Relaxed structures from a DFT study of Mn on Bi's site in SrBi2Ta2O9 (Cmc21)

They can include metastable forms and reference structures, such as a clean host or a free molecule. Learned potentials proposed many of the starting structures, and made any amorphous part.

A periodic cell (Bi15MnO72Sr8Ta16, charge +3, atomic moments summing to 1 μB), relaxed in r2SCAN with forces of up to 0.16 eV/Å left:
112
Lattice="0 0 -11.1166 0 11.1055 -5.5583 12.5713 -2.7764 0" pbc="T T T"
O 10.527 8.399 -15.504
O 1.704 8.339 -15.406
O 6.302 8.523 -15.177
O 3.971 7.373 -14.089
Ta 10.488 4.169 -13.97
O 8.639 4.563 -14.033
O 0.039 6.67 -14.026
Ta 2.099 6.948 -13.985
Sr 0.023 9.743 -14.005
Bi 5.036 4.006 -13.55
Bi 7.576 6.728 -13.474
Bi 4.966 9.451 -13.408
O 10.461 2.679 -12.72
O 2.245 5.46 -12.701
O 10.396 8.248 -12.731
O 1.724 2.731 -12.63
O 10.907 5.504 -12.614
O 1.709 8.293 -12.625
O 6.311 5.386 -12.312
O 6.29 8.176 -12.285
O 6.051 2.603 -12.122
O 8.632 0.929 -11.3
O 0.058 4.448 -11.321
O 8.642 6.448 -11.306
O 3.975 9.293 -11.342
O 0.01 9.983 -11.309
Sr 12.57 -1.451 -11.209
Ta 10.442 1.342 -11.216
Ta 1.974 4.152 -11.21
Ta 10.513 6.946 -11.232
Sr 0.009 6.964 -11.2
Ta 2.112 9.722 -11.237
O 3.934 3.527 -11.12
Bi 7.739 -1.703 -10.967
O 4.845 0.694 -10.803
Bi 7.675 4.414 -10.747
Bi 5.026 7.07 -10.68
Mn 5.031 2.265 -10.631
O 10.48 2.834 -9.962
O 2.062 0.019 -9.922
O 1.577 2.799 -9.86
O 2.164 5.587 -9.928
O 1.73 8.363 -9.857
O 10.422 8.402 -9.941
O 10.944 0.045 -9.847
O 10.896 5.605 -9.844
O 6.258 2.8 -9.583
O 6.31 5.594 -9.538
O 6.312 8.375 -9.501
O 3.93 1.954 -8.852
O 8.618 -0.992 -8.665
O 8.635 4.523 -8.601
Ta 10.454 -1.364 -8.458
Ta 2.124 1.419 -8.496
Ta 10.506 4.163 -8.459
O 0.004 6.692 -8.523
O 3.973 7.318 -8.505
O 0.03 1.147 -8.432
Sr 0.003 4.162 -8.396
Ta 2.109 6.96 -8.437
Sr 0.018 9.72 -8.428
Bi 7.584 6.682 -7.98
Bi 4.993 9.491 -7.89
Bi 5.015 4.021 -7.781
Bi 7.671 1.219 -7.737
O 2.238 -0.052 -7.173
O 10.455 2.692 -7.183
O 2.121 5.483 -7.152
O 10.471 8.268 -7.158
O 10.83 -0.049 -7.064
O 1.794 2.735 -7.072
O 10.821 5.495 -7.055
O 1.679 8.272 -7.078
O 6.316 -0.139 -6.793
O 6.333 8.147 -6.756
O 6.356 2.692 -6.7
O 6.321 5.448 -6.709
O 8.62 1.059 -5.806
O -0.001 4.39 -5.751
O 3.924 9.185 -5.812
O 0.004 9.91 -5.753
Sr 0.029 1.398 -5.688
Ta 10.536 1.392 -5.651
O 3.999 3.825 -5.735
Ta 2.124 4.149 -5.657
O 8.604 6.713 -5.693
Ta 10.501 6.905 -5.653
Ta 2.104 9.689 -5.662
Sr 0.015 6.939 -5.643
Bi 7.523 -1.27 -5.101
Bi 5.035 1.524 -5.065
Bi 7.558 4.343 -5.1
Bi 4.986 7.11 -5.138
O 2.124 0.054 -4.382
O 10.482 2.847 -4.379
O 2.13 5.603 -4.364
O 10.865 0.044 -4.293
O 1.707 2.811 -4.3
O 10.876 5.576 -4.275
O 6.279 0.073 -3.94
O 6.293 2.91 -3.902
O 6.25 5.637 -3.913
O 0.005 1.149 -2.971
O 3.955 1.767 -3.043
Ta 10.512 -1.38 -2.877
O 8.644 -0.928 -2.917
Ta 2.109 1.388 -2.878
Sr 0.014 4.161 -2.885
Bi 7.53 1.07 -2.213
O 2.117 -0.088 -1.609
O 10.927 -0.04 -1.497
O 6.407 -0.352 -1.098

A periodic cell (Bi15MnO72Sr8Ta16, charge +3, atomic moments summing to 1 μB), relaxed in r2SCAN with forces of up to 0.55 eV/Å left:
112
Lattice="0 0 -11.1166 0 11.1055 -5.5583 12.5713 -2.7764 0" pbc="T T T"
O 10.462 8.43 -15.523
O 1.737 8.37 -15.431
O 6.249 8.495 -15.112
O 8.643 4.615 -14.152
O 12.546 3.967 -14.138
O 3.963 7.188 -14.051
Ta 10.498 4.182 -14.014
Sr 12.567 6.941 -14.026
Ta 2.073 6.983 -14.014
Bi 4.86 4.392 -13.748
Bi 7.568 6.788 -13.551
Bi 4.994 9.488 -13.444
O 10.463 2.678 -12.782
O 1.958 5.502 -12.76
O 10.443 8.232 -12.775
O 1.698 2.738 -12.642
O 10.882 5.49 -12.628
O 1.693 8.306 -12.641
O 6.336 5.333 -12.457
O 6.29 8.176 -12.291
O 3.989 4.067 -11.581
O 8.637 0.949 -11.41
O 4.541 1.301 -11.365
O 12.542 1.589 -11.258
Ta 2.178 4.165 -11.269
O 8.627 6.46 -11.319
O 12.555 7.205 -11.314
O 3.953 9.302 -11.289
Sr 0.006 1.406 -11.23
Ta 10.488 1.386 -11.232
Sr 0.021 6.9 -11.222
Ta 10.535 6.941 -11.242
Ta 2.113 9.717 -11.225
Bi 7.497 -1.241 -10.844
Bi 7.693 4.524 -10.726
Bi 4.976 7.084 -10.662
O 2.058 0.036 -9.957
Mn 5.179 1.497 -9.962
O 10.412 2.877 -9.998
O 2.108 5.633 -9.973
O 10.413 8.419 -9.988
O 1.833 2.818 -9.868
O 10.896 5.611 -9.864
O 1.683 8.377 -9.861
O 10.837 0.036 -9.836
O 6.16 2.794 -9.694
O 6.147 0.138 -9.57
O 6.303 5.646 -9.549
O 6.281 8.423 -9.52
O 4.059 1.553 -8.673
O 8.628 4.616 -8.623
O 3.958 7.312 -8.552
Ta 10.384 -1.352 -8.459
O 8.568 -0.976 -8.457
O 0.062 1.174 -8.522
Ta 1.989 1.367 -8.485
O 12.549 3.913 -8.528
Sr 0.031 4.172 -8.496
Ta 10.494 4.183 -8.462
Ta 2.095 6.956 -8.468
Sr 0.01 9.722 -8.428
Bi 5.019 9.597 -7.969
Bi 7.575 6.799 -7.935
Bi 7.667 1.19 -7.757
Bi 5.05 4.088 -7.74
O 2.147 -0.078 -7.188
O 10.404 2.672 -7.235
O 2.127 5.471 -7.206
O 10.421 8.252 -7.214
O 10.902 -0.069 -7.086
O 1.831 2.719 -7.092
O 10.845 5.499 -7.072
O 1.691 8.274 -7.087
O 6.296 -0.156 -6.778
O 6.351 2.709 -6.729
O 6.258 5.534 -6.747
O 6.322 8.283 -6.739
O 8.645 0.982 -5.809
O 3.994 3.92 -5.753
O 0.009 4.414 -5.822
O 8.608 6.568 -5.766
O 12.555 7.182 -5.769
O 3.948 9.317 -5.818
Sr 0.027 1.393 -5.665
Ta 10.539 1.388 -5.688
Ta 2.089 4.18 -5.678
Ta 10.475 6.943 -5.675
Sr 0.003 6.969 -5.668
Ta 2.106 9.722 -5.707
Bi 7.512 -1.315 -5.233
Bi 4.985 7.211 -5.219
Bi 7.591 4.369 -5.087
Bi 5.063 1.613 -5.037
O 2.107 0.084 -4.41
O 10.457 2.86 -4.442
O 2.078 5.619 -4.4
O 10.905 0.068 -4.312
O 1.691 2.834 -4.319
O 10.86 5.618 -4.305
O 6.33 0.1 -4.025
O 6.264 5.735 -4.006
O 6.249 2.998 -3.83
O 3.946 1.82 -3.055
O 12.556 -1.628 -2.99
O 8.659 -0.891 -3.009
Ta 10.55 -1.376 -2.903
Ta 2.128 1.425 -2.893
Sr 0.011 4.2 -2.853
Bi 7.733 1.011 -2.47
O 2.096 -0.08 -1.657
O 10.888 -0.058 -1.523
O 6.395 -0.175 -1.314

A periodic cell (Bi15MnO72Sr8Ta16, charge +2, atomic moments summing to 1.9 μB), relaxed in r2SCAN with forces of up to 0.11 eV/Å left:
112
Lattice="0 0 -11.1166 0 11.1055 -5.5583 12.5713 -2.7764 0" pbc="T T T"
O 10.376 8.472 -15.548
O 1.668 8.385 -15.4
O 6.262 8.358 -15.106
O 12.518 3.938 -14.104
O 8.582 4.578 -14.114
O 3.906 7.325 -14.067
Ta 10.44 4.207 -14.001
Ta 2.038 6.97 -14
Sr 12.557 7.007 -13.991
Bi 7.504 6.713 -13.555
Bi 4.9 9.458 -13.459
Bi 5.052 3.892 -13.44
O 10.404 2.693 -12.764
O 10.447 8.231 -12.757
O 1.965 5.526 -12.682
O 1.728 2.792 -12.602
O 10.826 5.492 -12.586
O 1.656 8.314 -12.627
O 6.326 2.441 -12.374
O 6.302 5.385 -12.321
O 6.199 8.149 -12.31
O 4.003 4.026 -11.356
O 3.9 9.373 -11.392
O 8.591 6.613 -11.269
O 12.534 7.179 -11.29
Sr 12.556 -1.342 -11.178
Ta 10.518 1.449 -11.204
O 12.447 1.607 -11.25
Ta 2.194 4.183 -11.211
Sr -0.001 6.961 -11.191
Ta 10.479 6.955 -11.216
Ta 2.039 9.738 -11.221
O 8.445 1.299 -11.138
Mn 6.722 1.407 -10.973
Bi 7.592 -1.571 -10.778
Bi 7.725 4.492 -10.711
Bi 5.003 7.01 -10.703
O 10.425 2.949 -9.981
O 10.488 8.454 -9.979
O 2.095 0.067 -9.886
O 2.064 5.648 -9.916
O 6.369 0.118 -9.848
O 10.707 0.117 -9.811
O 6.598 2.675 -9.754
O 1.76 2.853 -9.83
O 10.851 5.648 -9.813
O 1.669 8.393 -9.838
O 6.291 5.614 -9.558
O 6.234 8.383 -9.534
O 12.491 -1.558 -8.56
O 8.551 -1.067 -8.486
O 12.527 3.948 -8.493
O 8.613 4.634 -8.536
O 3.921 7.424 -8.463
Ta 10.443 -1.363 -8.427
Ta 2.144 1.44 -8.434
Sr 12.553 1.398 -8.425
Ta 10.485 4.207 -8.417
Ta 2.065 7.003 -8.419
Sr 12.551 7.007 -8.405
O 3.935 1.783 -8.195
Bi 5.002 3.832 -7.941
Bi 7.532 6.701 -7.932
Bi 4.991 9.503 -7.892
Bi 7.656 1.097 -7.819
O 10.392 2.687 -7.209
O 10.386 8.243 -7.212
O 1.991 -0.025 -7.133
O 1.601 2.771 -7.062
O 2.068 5.527 -7.148
O 1.627 8.327 -7.058
O 10.818 -0.043 -7.033
O 10.84 5.515 -7.02
O 6.235 -0.16 -6.804
O 6.353 2.649 -6.766
O 6.207 5.455 -6.742
O 6.291 8.248 -6.696
O 3.928 3.794 -5.905
O 8.591 0.994 -5.755
O 3.902 9.293 -5.81
Sr 12.555 -1.379 -5.651
O 12.531 1.674 -5.725
Ta 2.066 4.161 -5.685
O 8.57 6.623 -5.731
Ta 10.451 6.962 -5.65
O 12.525 7.239 -5.713
Ta 10.478 1.404 -5.649
Sr 12.552 4.196 -5.628
Ta 2.081 9.749 -5.647
Bi 7.488 -1.421 -5.254
Bi 5.01 1.513 -5.247
Bi 7.513 4.332 -5.177
Bi 4.959 7.025 -5.174
O 10.383 2.902 -4.424
O 2.115 5.609 -4.362
O 2.029 0.074 -4.344
O 1.689 2.837 -4.288
O 10.83 5.653 -4.256
O 10.851 0.11 -4.248
O 6.265 0.032 -4.086
O 6.326 2.78 -4.012
O 6.198 5.596 -3.967
O 8.587 -1.03 -3.144
O 3.937 1.744 -3.041
O 12.513 -1.534 -2.882
Ta 10.459 -1.366 -2.885
Ta 2.105 1.433 -2.869
Sr 12.563 1.408 -2.855
Bi 7.641 1.083 -2.79
O 2.068 -0.029 -1.581
O 10.648 -0.036 -1.45
O 6.576 -0.074 -1.223

A periodic cell (Bi15MnO72Sr8Ta16, charge +1, atomic moments summing to 2.9 μB), relaxed in r2SCAN with forces of up to 0.15 eV/Å left:
112
Lattice="0 0 -11.1166 0 11.1055 -5.5583 12.5713 -2.7764 0" pbc="T T T"
O 10.377 8.469 -15.55
O 1.661 8.393 -15.402
O 6.266 8.369 -15.097
O 12.514 3.942 -14.116
O 8.58 4.592 -14.111
O 3.899 7.344 -14.067
Ta 10.433 4.213 -14.003
Ta 2.038 6.976 -14.007
Sr 12.551 7.003 -13.99
Bi 7.505 6.746 -13.543
Bi 4.91 9.498 -13.471
Bi 5.069 3.907 -13.437
O 10.405 2.706 -12.759
O 10.47 8.233 -12.759
O 1.949 5.528 -12.691
O 1.711 2.788 -12.603
O 10.831 5.498 -12.589
O 1.643 8.313 -12.627
O 6.485 2.643 -12.42
O 6.267 5.461 -12.303
O 6.204 8.193 -12.317
O 3.979 4.012 -11.373
O 3.891 9.391 -11.405
O 8.588 6.634 -11.294
O 12.534 7.189 -11.283
Sr 12.535 -1.322 -11.191
Ta 10.44 1.446 -11.202
O 12.422 1.601 -11.243
Ta 2.167 4.188 -11.218
Sr 12.553 4.169 -11.192
Ta 10.462 6.955 -11.216
Ta 2.029 9.74 -11.225
O 8.43 1.296 -11.142
Mn 6.622 1.419 -10.995
Bi 7.598 -1.487 -10.693
Bi 7.653 4.446 -10.731
Bi 5.007 7.04 -10.733
O 10.41 2.947 -9.973
O 10.477 8.457 -9.979
O 2.098 0.077 -9.897
O 2.061 5.653 -9.923
O 10.694 0.114 -9.808
O 1.753 2.858 -9.83
O 10.841 5.65 -9.814
O 1.665 8.398 -9.842
O 6.429 0.113 -9.728
O 6.502 2.727 -9.721
O 6.268 5.631 -9.559
O 6.23 8.399 -9.54
O 12.494 -1.561 -8.574
O 8.557 -1.113 -8.481
O 12.522 3.95 -8.502
O 8.601 4.634 -8.517
O 3.906 7.44 -8.458
Ta 10.457 -1.364 -8.426
Ta 2.129 1.445 -8.437
Sr 12.537 1.41 -8.435
Ta 10.461 4.213 -8.42
Ta 2.055 7.006 -8.422
Sr 12.544 7.015 -8.411
O 3.926 1.784 -8.207
Bi 5.017 3.818 -8.012
Bi 7.626 1.107 -7.901
Bi 7.517 6.729 -7.943
Bi 4.986 9.508 -7.899
O 10.393 2.695 -7.199
O 2.06 5.528 -7.155
O 10.392 8.246 -7.214
O 1.982 -0.026 -7.145
O 1.586 2.771 -7.064
O 1.614 8.328 -7.058
O 10.818 -0.043 -7.035
O 10.85 5.519 -7.025
O 6.232 -0.126 -6.801
O 6.347 2.656 -6.797
O 6.202 5.467 -6.755
O 6.288 8.271 -6.703
O 3.916 3.782 -5.909
O 3.893 9.297 -5.809
O 8.592 0.979 -5.733
O 12.527 1.673 -5.717
Ta 2.068 4.163 -5.688
O 8.576 6.607 -5.747
Ta 10.446 6.966 -5.658
O 12.526 7.251 -5.715
Ta 2.071 9.756 -5.652
Sr 12.549 -1.371 -5.635
Ta 10.453 1.405 -5.649
Sr 12.545 4.188 -5.632
Bi 5.008 1.525 -5.281
Bi 7.494 -1.357 -5.231
Bi 7.513 4.356 -5.207
Bi 4.977 7.046 -5.189
O 2.034 0.084 -4.353
O 10.372 2.9 -4.416
O 2.12 5.62 -4.37
O 1.688 2.843 -4.285
O 10.83 5.656 -4.262
O 10.848 0.106 -4.246
O 6.247 0.057 -4.07
O 6.324 2.784 -4.051
O 6.215 5.613 -3.978
O 8.572 -1.035 -3.118
O 3.937 1.76 -3.02
O 12.512 -1.536 -2.884
Ta 10.434 -1.356 -2.888
Ta 2.105 1.44 -2.872
Bi 7.608 1.182 -2.78
Sr 12.543 1.411 -2.847
O 2.072 -0.033 -1.593
O 10.638 -0.032 -1.45
O 6.479 0.029 -1.21

A periodic cell (Bi15MnO72Sr8Ta16, atomic moments summing to 3.8 μB), relaxed in r2SCAN with forces of up to 0.19 eV/Å left:
112
Lattice="0 0 -11.1166 0 11.1055 -5.5583 12.5713 -2.7764 0" pbc="T T T"
O 10.415 8.436 -15.559
O 1.677 8.389 -15.42
O 6.29 8.4 -15.121
O 12.538 3.93 -14.135
O 8.605 4.57 -14.113
O 3.923 7.339 -14.104
Ta 10.455 4.193 -14.021
Ta 2.069 6.963 -14.029
Sr 12.567 6.975 -14.003
Bi 7.524 6.745 -13.563
Bi 5.01 3.942 -13.456
Bi 4.967 9.516 -13.519
O 10.449 2.695 -12.766
O 10.457 8.23 -12.771
O 2.009 5.5 -12.748
O 1.72 2.741 -12.624
O 10.859 5.494 -12.618
O 1.656 8.283 -12.639
O 6.39 2.661 -12.397
O 6.274 5.458 -12.341
O 6.25 8.206 -12.345
O 3.959 3.977 -11.413
O 3.915 9.353 -11.4
O 12.535 1.601 -11.274
O 8.61 6.581 -11.317
O 12.546 7.188 -11.303
Sr 12.568 -1.344 -11.201
O 8.538 1.123 -11.24
Ta 10.412 1.4 -11.229
Sr 12.561 4.138 -11.216
Ta 2.128 4.175 -11.235
Ta 10.472 6.938 -11.236
Ta 2.062 9.716 -11.248
Mn 6.242 1.429 -10.959
Bi 7.615 4.409 -10.759
Bi 5.015 7.075 -10.765
Bi 7.605 -1.36 -10.71
O 10.442 2.897 -9.983
O 2.096 5.65 -9.956
O 10.458 8.435 -9.989
O 2.113 0.077 -9.941
O 1.677 8.384 -9.858
O 10.802 0.076 -9.841
O 1.775 2.837 -9.834
O 10.865 5.621 -9.844
O 6.35 0.098 -9.655
O 6.427 2.771 -9.649
O 6.269 5.63 -9.585
O 6.254 8.407 -9.564
O 12.527 -1.603 -8.565
O 8.597 -1.068 -8.558
O 8.618 4.598 -8.558
Ta 10.487 -1.375 -8.454
Sr 12.562 1.397 -8.459
O 12.546 3.927 -8.522
Ta 10.472 4.191 -8.451
O 3.926 7.399 -8.51
Ta 2.155 1.423 -8.45
Ta 2.079 6.981 -8.446
Sr 12.562 6.978 -8.433
O 3.955 1.76 -8.242
Bi 5.038 3.82 -8.08
Bi 7.52 6.736 -7.973
Bi 7.606 1.146 -7.938
Bi 4.989 9.527 -7.935
O 2.027 -0.074 -7.188
O 10.409 2.686 -7.211
O 2.092 5.488 -7.19
O 10.423 8.238 -7.225
O 10.84 -0.056 -7.062
O 1.615 2.739 -7.074
O 10.868 5.501 -7.057
O 1.649 8.295 -7.071
O 6.268 -0.131 -6.809
O 6.349 2.667 -6.805
O 6.228 5.453 -6.792
O 6.295 8.261 -6.757
O 8.613 0.973 -5.759
O 3.928 3.746 -5.85
O 8.602 6.583 -5.785
O 3.918 9.295 -5.816
Sr 12.563 -1.388 -5.655
Ta 10.467 1.39 -5.673
O 12.539 1.658 -5.747
Ta 2.09 4.148 -5.699
Sr 12.563 4.17 -5.653
Ta 10.459 6.946 -5.685
O 12.553 7.226 -5.749
Ta 2.088 9.74 -5.674
Bi 5.012 1.564 -5.253
Bi 7.507 -1.293 -5.226
Bi 7.516 4.345 -5.231
Bi 5.012 7.075 -5.215
O 2.074 0.076 -4.402
O 10.397 2.875 -4.423
O 2.124 5.625 -4.413
O 10.866 0.074 -4.277
O 1.677 2.835 -4.297
O 10.849 5.63 -4.29
O 6.262 0.068 -4.042
O 6.328 2.818 -4.042
O 6.256 5.641 -4.014
O 3.941 1.772 -3.056
O 8.597 -1.006 -3.048
O 12.546 -1.593 -2.94
Ta 10.456 -1.367 -2.904
Ta 2.104 1.419 -2.899
Sr 12.559 1.403 -2.853
Bi 7.568 1.195 -2.653
O 2.105 -0.072 -1.64
O 10.775 -0.049 -1.489
O 6.344 0.005 -1.198

A periodic cell (Bi15MnO72Sr8Ta16, charge -1, atomic moments summing to 4.7 μB), relaxed in r2SCAN with forces of up to 0.17 eV/Å left:
112
Lattice="0 0 -11.1166 0 11.1055 -5.5583 12.5713 -2.7764 0" pbc="T T T"
O 10.47 8.407 -15.545
O 1.679 8.366 -15.416
O 6.285 8.433 -15.115
O 8.631 4.557 -14.117
O 0.005 6.684 -14.074
O 3.942 7.325 -14.141
Ta 10.474 4.182 -14.018
Ta 2.103 6.947 -14.02
Sr 0.016 9.747 -13.997
Bi 5.049 9.597 -13.562
Bi 7.52 6.779 -13.53
Bi 5.008 3.952 -13.45
O 10.444 2.681 -12.768
O 2.134 5.458 -12.752
O 10.45 8.227 -12.772
O 1.678 2.719 -12.629
O 10.883 5.489 -12.624
O 1.706 8.271 -12.631
O 6.301 2.695 -12.291
O 6.262 5.481 -12.322
O 6.292 8.258 -12.348
O 8.617 1.013 -11.315
O 12.561 1.636 -11.31
O 3.947 3.712 -11.335
O 8.632 6.573 -11.325
O 3.951 9.34 -11.317
Ta 2.11 9.716 -11.251
O 0.008 9.975 -11.33
Sr 12.566 -1.395 -11.204
Ta 10.473 1.382 -11.239
Ta 2.128 4.132 -11.238
Sr 0.013 6.927 -11.221
Ta 10.48 6.934 -11.244
Bi 5.031 7.155 -10.764
Bi 7.512 -1.167 -10.735
Mn 5.403 1.616 -10.704
Bi 7.56 4.356 -10.734
O 2.074 0.054 -9.965
O 10.44 2.868 -9.983
O 2.14 5.616 -9.972
O 10.472 8.414 -9.982
O 1.679 2.82 -9.85
O 10.903 5.608 -9.858
O 1.693 8.374 -9.862
O 10.87 0.057 -9.849
O 6.269 5.67 -9.564
O 6.29 8.444 -9.555
O 6.243 0.104 -9.531
O 6.436 2.916 -9.464
O 8.627 -1.023 -8.57
O 3.983 1.762 -8.627
O 8.659 4.615 -8.556
O 3.944 7.343 -8.551
O 12.56 -1.622 -8.514
Ta 10.476 -1.38 -8.462
Ta 2.17 1.409 -8.491
Ta 10.489 4.183 -8.461
O 0.003 6.672 -8.549
Ta 2.106 6.953 -8.466
Sr 0.008 4.151 -8.429
Sr 0.008 9.732 -8.446
Bi 5.082 3.962 -8.053
Bi 7.515 1.238 -7.997
Bi 7.538 6.781 -7.972
Bi 5.018 9.575 -7.945
O 2.15 -0.083 -7.206
O 10.444 2.686 -7.206
O 2.119 5.468 -7.195
O 10.453 8.227 -7.215
O 10.848 -0.062 -7.061
O 1.737 2.712 -7.081
O 10.908 5.486 -7.065
O 1.677 8.264 -7.077
O 6.261 -0.078 -6.767
O 6.294 2.679 -6.755
O 6.279 5.454 -6.798
O 6.293 8.253 -6.776
O 12.569 1.612 -5.77
O 8.636 6.544 -5.791
O 3.93 9.298 -5.779
O -0.001 9.966 -5.772
O 8.617 1.018 -5.735
Sr 0.011 1.391 -5.677
Ta 10.46 1.376 -5.68
O 3.956 3.776 -5.739
Ta 2.119 4.144 -5.687
Sr 0.008 6.911 -5.654
Ta 10.479 6.927 -5.688
Ta 2.09 9.699 -5.684
Bi 7.529 -1.186 -5.184
Bi 5.017 1.588 -5.186
Bi 7.523 4.344 -5.192
Bi 5.022 7.118 -5.195
O 2.108 0.078 -4.411
O 10.478 2.865 -4.421
O 2.102 5.623 -4.414
O 10.875 0.051 -4.288
O 1.685 2.82 -4.298
O 10.892 5.605 -4.292
O 6.254 0.099 -3.975
O 6.298 2.867 -3.978
O 6.277 5.665 -4.006
O 8.618 -1.023 -2.995
O -0.001 1.14 -2.965
O 3.936 1.783 -3.002
Ta 10.463 -1.373 -2.903
Ta 2.092 1.402 -2.898
Sr 0 4.169 -2.878
Bi 7.491 1.251 -2.38
O 2.125 -0.098 -1.645
O 10.865 -0.065 -1.505
O 6.205 -0.032 -1.167

A periodic cell (Bi15MnO72Sr8Ta16, charge -1, atomic moments summing to 4.7 μB), relaxed in r2SCAN with forces of up to 0.24 eV/Å left:
112
Lattice="0 0 -11.1166 0 11.1055 -5.5583 12.5713 -2.7764 0" pbc="T T T"
O 10.447 8.416 -15.516
O 1.676 8.369 -15.386
O 6.278 8.423 -15.091
O 12.56 3.914 -14.054
O 8.615 4.557 -14.081
O 3.933 7.329 -14.098
Ta 10.459 4.184 -13.99
Ta 2.092 6.95 -13.989
Sr 0.003 9.744 -13.967
Bi 7.513 6.767 -13.514
Bi 5.028 9.579 -13.532
Bi 4.998 3.956 -13.442
O 10.44 2.681 -12.74
O 2.105 5.472 -12.711
O 10.438 8.229 -12.739
O 1.675 2.727 -12.599
O 10.869 5.49 -12.591
O 1.688 8.276 -12.602
O 6.301 2.689 -12.304
O 6.251 5.482 -12.296
O 6.276 8.246 -12.323
O 8.601 1.016 -11.284
O 12.549 1.629 -11.268
O 3.944 3.753 -11.327
O 8.618 6.57 -11.289
O 12.564 7.193 -11.293
O 3.937 9.345 -11.311
Sr 12.562 -1.385 -11.172
Ta 10.455 1.386 -11.207
Ta 2.122 4.141 -11.206
Sr 0.001 6.924 -11.19
Ta 10.466 6.932 -11.211
Ta 2.093 9.714 -11.218
Bi 7.514 -1.188 -10.709
Mn 5.494 1.575 -10.745
Bi 7.559 4.364 -10.697
Bi 5.028 7.138 -10.744
O 10.424 2.874 -9.954
O 10.465 8.418 -9.954
O 2.096 0.056 -9.916
O 2.127 5.614 -9.927
O 10.854 0.062 -9.816
O 1.695 2.816 -9.816
O 10.888 5.611 -9.823
O 1.684 8.37 -9.831
O 6.239 0.096 -9.522
O 6.412 2.901 -9.457
O 6.265 5.675 -9.541
O 6.277 8.443 -9.533
O 12.542 -1.623 -8.493
O 8.613 -1.018 -8.542
O 12.557 3.902 -8.516
O 8.642 4.613 -8.532
O 3.933 7.348 -8.504
Ta 10.468 -1.378 -8.43
Ta 2.154 1.413 -8.442
Sr 12.567 1.383 -8.406
O 3.966 1.782 -8.445
Ta 10.48 4.185 -8.429
Ta 2.097 6.96 -8.43
Sr 12.569 6.96 -8.414
Bi 7.506 1.223 -7.976
Bi 5.054 3.931 -8.026
Bi 7.525 6.777 -7.945
Bi 5.007 9.568 -7.92
O 2.104 -0.076 -7.158
O 10.427 2.686 -7.179
O 2.094 5.479 -7.153
O 10.446 8.229 -7.184
O 10.841 -0.06 -7.03
O 1.68 2.725 -7.046
O 10.892 5.489 -7.031
O 1.661 8.277 -7.046
O 6.263 5.457 -6.764
O 6.25 -0.084 -6.747
O 6.299 2.684 -6.73
O 6.28 8.249 -6.75
O 8.621 6.555 -5.759
O 3.921 9.302 -5.764
O 8.607 1.008 -5.711
O 12.551 1.628 -5.726
O 3.934 3.768 -5.74
Ta 2.098 4.145 -5.658
Ta 10.465 6.932 -5.655
O 12.561 7.199 -5.725
Sr 12.566 -1.389 -5.641
Ta 10.452 1.38 -5.649
Sr 12.568 4.144 -5.621
Ta 2.084 9.709 -5.649
Bi 7.527 -1.195 -5.16
Bi 5.015 1.579 -5.182
Bi 7.511 4.338 -5.181
Bi 5.021 7.107 -5.18
O 2.097 0.067 -4.367
O 10.448 2.872 -4.394
O 2.098 5.618 -4.374
O 10.865 0.058 -4.254
O 1.674 2.82 -4.267
O 10.873 5.612 -4.258
O 6.252 0.101 -3.964
O 6.291 2.864 -3.969
O 6.268 5.66 -3.984
O 8.608 -1.027 -2.982
O 3.929 1.783 -2.98
O 12.559 -1.629 -2.934
Ta 10.458 -1.373 -2.874
Ta 2.087 1.407 -2.868
Sr 12.563 1.398 -2.843
Bi 7.5 1.242 -2.388
O 2.105 -0.08 -1.6
O 10.848 -0.065 -1.472
O 6.221 -0.04 -1.159
